First-principles data

Calculations on the (100) surface of In4GeS3 (I4/mmm) (13.9 Å film) with HISS yield a density of states within about 0.2 eV of the Fermi energy of 0.211 states/eV per atom. With r²SCAN+SOC, we obtain for a neutral Ba vacancy in Ba2SrIn2As4 (P-1) (36-atom cell, from the pure elements) (remark: doubtful: it includes the strain energy of another functional's geometry) a defect formation energy of 4.1 eV. Calculations on a neutral H interstitial defect in monoclinic Na3FeF6 (relative to the pure elements, supercell of 40 atoms) with PBEsol yield a defect formation energy of 0.4 eV. Calculations on V2MoS6 (C2/m) with rVV10 (remark: without LO-TO splitting) yield a highest Γ-point phonon frequency of 429 1/cm. Calculations on a Sb-for-Se substitution (site 2 of 2) in Cd3S2Se (R3, No. 146) (1/4 substitution) with PBEsol (remark: doubtful: the moment doesn't fit the electron count, so bands are partly filled on this k-mesh) yield a total magnetization of the cell of 0.750 μB and a largest atomic spin magnetic moment of 0.164 μB. Calculations on a Ti-for-Fe substitution in full-Heusler FeCo2Ge (1/8 substitution) with MACE-MPA-0 (machine-learned potential) yield a ΔE_sub of -1.3 eV. With PBEsol, we obtain for an In-for-Sn substitution in TlSn2Br5 (Fmmm, No. 69) (1/8 substitution) a ΔE_sub of 0.7 eV. With HSE06, we obtain for Pt2NiTe6 (P-31m, No. 162) a density of states within about 0.4 eV of the Fermi energy of 0.302 states/eV per atom. Calculations on the (010) face of ordered Mg0.5Zn0.5S0.75Te0.25 (Cm, No. 8) (film 4.0 angstroms in thickness) with r2SCAN yield an ionization potential (IP) of 6.5 eV. With MS-B86bl, we obtain for a Co-for-Ni substitution (12-fold site) in TiNi5Si (P4/mmm, No. 123) (1/20 substitution) (remark: doubtful: it includes the strain energy of another functional's geometry) a ΔE_sub of 0.1 eV. With PBEsol, we obtain for Bi6As2SbS11 (P1, No. 1) (distant pair) (remark: doubtful: the cells may differ in a second way, such as a distortion that only some of them made, so their differences needn't come from the stated change) an energy of the pair relative to the two isolated defects of -1.441 eV. Calculations on the (001) surface of rock-salt TaC (Fm-3m) (4.4 Å film) with LDA yield a WF of 3.7 eV. Experiment gives it a work function of 4.3 eV ((001) face, experiment quoted from Aizawa). Calculations on Zr4RuPt3Ge4 (Pm) with PBEsol yield a density of states within about 0.4 eV of the Fermi energy of 0.532 states/eV per atom and a ZrRuGe–ZrPtGe mixing energy (Pnma endmembers as reference) of 3.680 meV atom⁻¹. Calculations on a Ga-for-Zn substitution in Rb2ZnAsH (P21/m, No. 11) (1/6 substitution) with r2SCAN yield a ΔE_sub of 0.6 eV. With GAM, we obtain for a neutral Pt vacancy (site 2 of 5) in RuPt14Pd (P4/mmm) (32-atom cell, from the pure elements) (remark: doubtful: it includes the strain energy of another functional's geometry) a defect formation energy of 1.2 eV. With r2SCAN, we obtain for ordered Sn0.5GeSi1.5C (Cm, No. 8) an atomic volume of 17 A^3/atom.